Calculated properties

compound  symmetry  case  theory  volume [Å³/atom]  expt.
ordered HgSi0.5Ge0.5Se  Pc, No. 7  -  DFT (PBEsol)  23.2  -
ordered Sn0.5Ge2.5C  R3m, No. 160  (0001) biaxial strain, ε = +1.5%  DFT (PBEsol)  19.1  -
SrAl2 intermetallic  P4/nmm, No. 129  -  DFT (PBEsol)  25.5  -
SbAlPAs  Cc  -  DFT (PBEsol)  21.9  -
Ti5Cu intermetallic  Cmmm, No. 65  -  PET-OMat-S (machine-learned potential)  16.2  -
NaGeP  R3m, No. 160  -  SevenNet-l3i5+D3(BJ) (machine-learned potential)  20.7  -
Ag2CdGeSe4  I-4  -  PET-MAD-S 1.6 (machine-learned potential)  26.4  -
ordered WVGe1.5Si2.5  P4mm, No. 99  -  DFT-LDA  13.3  -
barium iridium antimonide BaIr2Sb2  I4/mmm, No. 139  -  HSE06 hybrid DFT  24.6  -
ordered Hf0.5Zr0.5S1.5Te0.5  P3m1, No. 156  (0001) biaxial strain, ε = +0.75%  r2SCAN+D3(BJ)  24.8  -
lanthanum yttrium germanide La2YGe  P4/mmm, No. 123  -  PET-OMAD-S (machine-learned potential)  26.3  -
Bi4S3OCl4  P3m1, No. 156  -  BEEF-vdW  29.7  -
Ti3WNi2 intermetallic  P4/mmm, No. 123  -  MACE-MPA-0 (machine-learned potential)  14.4  -
Ge2Si7C  R3m, No. 160  -  HSE06 hybrid DFT  18.6  -
Rb3NaAuICl2  Pm, No. 6  -  r2SCAN+D3(BJ)-ATM  36.2  -
ordered MgSe0.5Te0.5  I-42d, No. 122  (100) biaxial strain, ε = +0.75%  r2SCAN meta-GGA  29.9  -
iridium boride IrB  Immm, No. 71  -  r2SCAN meta-GGA  11.1  -
Rb3LuBr4Cl2  P-1, No. 2  -  HSE06 hybrid DFT  39.0  -
Al4NPAs2  P-42m, No. 111  -  GFN1-xTB (tight binding)  18.9  -
GaAlBP3  P3m1, No. 156  4 GPa  PET-MAD-S 1.6 (machine-learned potential)  16.8  -
Cd4Zn3S6Se  R3m, No. 160  2 GPa  Stillinger-Weber (force field)  22.3  -
ordered In0.5Ga0.5BiO4  P-1, No. 2  -  DFT (PBEsol)  12.7  -
KCdSbCl6  P312, No. 149  -  DFT-LDA  28.1  -
calcium scandium oxide CaSc2O4  Cmcm, No. 63  -  r2SCAN meta-GGA  11.8  CaSc2O4 (Pnma): volume = 12.20 Å³/atom (diffraction)